According to DFT-r2SCAN, Mn5Si (C2/m) has a maximum local moment m_max of 3.44 μB, a μ_0M_s of 0.08 T and a magnitude of the spin polarisation P at the Fermi energy of 38 %.
According to r2SCAN+rVV10, LiGdSe2 (R-3m) has a maximum local moment m_max of 6.98 μB, a μ_0M_s of 0.00 T and an energetic preference for ferromagnetism over the lowest-lying alternative ordering of -1.4 meV per magnetic atom.
Measurements on BaRuO3 (Pm-3m) find a saturation moment per atom of 0.16 μB (3C cubic perovskite). At the DFT-r2SCAN level, cubic perovskite BaRuO3 shows a maximum local moment m_max of 1.23 μB, a μ_0M_s of 0.39 T, a magnitude of the spin polarisation P at the Fermi energy of 59 % and an energetic preference for ferromagnetism over the lowest-lying alternative ordering of 24 meV per magnetic atom.
At the DFT-r2SCAN level, MnMoN2 (Pbcm) shows a maximum local moment m_max of 3.81 μB, a μ_0M_s of 0.00 T and an energetic preference for ferromagnetism over the lowest-lying alternative ordering of -307 meV per magnetic atom.
At the DFT-r2SCAN level, EuCo5P3 (Cmcm) (remark: the magnetic order is undecided) shows a maximum local moment m_max of 6.69 μB, a μ_0M_s of 0.42 T, a magnitude of the spin polarisation P at the Fermi energy of 16 % and an energetic preference for ferromagnetism over the lowest-lying alternative ordering of -17 meV per magnetic atom.
According to r2SCAN+rVV10, Rb2Ni9In7 (P-3m1) (remark: the magnetic order is undecided) has a maximum local moment m_max of 0.41 μB, a μ_0M_s of 0.09 T, a magnitude of the spin polarisation P at the Fermi energy of 20 % and an energetic preference for ferromagnetism over the lowest-lying alternative ordering of 0.0 meV per magnetic atom.
At the DFT-r2SCAN level, KCa2La2Fe2TiSbO12 (P-1) (remark: the magnetic order is undecided) shows a maximum local moment m_max of 3.86 μB, a μ_0M_s of 0.20 T and an energetic preference for ferromagnetism over the lowest-lying alternative ordering of -165 meV per magnetic atom.
At the DFT-r2SCAN level, In17RuNbMo2O36 (P1) shows a maximum local moment m_max of 2.14 μB and a μ_0M_s of 0.07 T.
At the DFT-r2SCAN level, NaPr2RuO6 (P21/c) (remark: 4f moments left out) shows a maximum local moment m_max of 1.59 μB, a μ_0M_s of 0.00 T and an energetic preference for ferromagnetism over the lowest-lying alternative ordering of -10 meV per magnetic atom.
According to r2SCAN+rVV10, KCa5Sb3 (P4/nmm) has a maximum local moment m_max of 0.10 μB, a μ_0M_s of 0.00 T and an energetic preference for ferromagnetism over the lowest-lying alternative ordering of 12 meV per magnetic atom.
At the r2SCAN+rVV10 level, CoRhAl2 (Fm-3m) shows a maximum local moment m_max of 0.91 μB, a μ_0M_s of 0.00 T, a magnitude of the spin polarisation P at the Fermi energy of 0.00 % and an energetic preference for ferromagnetism over the lowest-lying alternative ordering of -63.7 meV per magnetic atom.
According to DFT-r2SCAN, Co24OsPt23 (Cm) has a maximum local moment m_max of 2.22 μB, a μ_0M_s of 1.04 T, a magnitude of the spin polarisation P at the Fermi energy of 34 % and an energetic preference for ferromagnetism over the lowest-lying alternative ordering of 20 meV per magnetic atom.
According to r2SCAN+rVV10, Ba6GeO2 (C2/m) (remark: the magnetic order is undecided) has a maximum local moment m_max of 0.05 μB, a μ_0M_s of 0.00 T and a magnitude of the spin polarisation P at the Fermi energy of 69 %.
At the DFT-r2SCAN level, Mn7Ni2Ga7 (Pmm2) shows a maximum local moment m_max of 3.56 μB, a μ_0M_s of 0.00 T, a magnitude of the spin polarisation P at the Fermi energy of 0.00 % and an energetic preference for ferromagnetism over the lowest-lying alternative ordering of -85 meV per magnetic atom.
According to DFT-r2SCAN, Sc2Ni7 (R-3m) (remark: the magnetic order is undecided) has a maximum local moment m_max of 0.48 μB, a μ_0M_s of 0.18 T, a magnitude of the spin polarisation P at the Fermi energy of 36 % and an energetic preference for ferromagnetism over the lowest-lying alternative ordering of 3 meV per magnetic atom.
At the DFT-r2SCAN level, Cu3CrS4 (P-43m) shows a maximum local moment m_max of 1.35 μB, a μ_0M_s of 0.07 T, a magnitude of the spin polarisation P at the Fermi energy of 100 % and an energetic preference for ferromagnetism over the lowest-lying alternative ordering of 29 meV per magnetic atom.